Simulation summary

ordered In0.5Ga0.25Al0.25As (Cm, #8) | HSE06@PBE | calculated smallest direct gap: 0.954 eV
NaCrS2O8 (C2/m) | PBE+U | largest spin moment on one atom: 2.920 μB
ordered Sn0.5Ge0.5O2 (I41/a, #88) | revTPSS | volume: 10.5 Å³/atom
CO2 (Ima2) | GGA-PBE (remark: doubtful) | mean electron effective mass: 1.10 m_e
manganese dibromide (MnBr2), two-dimensional (2D) nanosheet, in-plane εxx = εyy = +0.5% | r2SCAN0 | largest spin moment on one atom: 4.620 μB
ordered Zr0.5Ti0.5PdSi2 (Pm, #6) | PET-OMAD-S (machine-learned potential) | bulk modulus: 140 GPa
Ca6N2PAs (P4/mmm, #123) | GGA-PBEsol | volume: 20.6 Å³/atom
Ti2NbN3 (Fmmm, #69) | vdW-DF-cx | density of states within about 0.4 eV of the Fermi level: 0.426 states/eV per atom
InGaAl4As6 (C222), -1.2% biaxial strain in the (001) plane | r²SCAN | volume: 23.4 Å³/atom
ZrHfO4 (Cmmm) | PBE0 | calculated smallest direct gap: 5.981 eV
PbZnTe2 (R-3m, #166), at the lattice parameters of CdZnTe2 | GGA-PBE | density of states within about 0.2 eV of the Fermi level: 0.212 states/eV per atom | mean Fermi velocity: 6.418 10⁵ m/s
hexagonal boron nitride, uniaxial strain ε = +3.6% along [1-100] | HSE06@PBE | calculated smallest direct gap: 4.670 eV; vs experimental value: BN (hexagonal (layered), P63/mmc): smallest direct gap = 6.42 eV (film, 300 K, photocurrent excitation spectroscopy)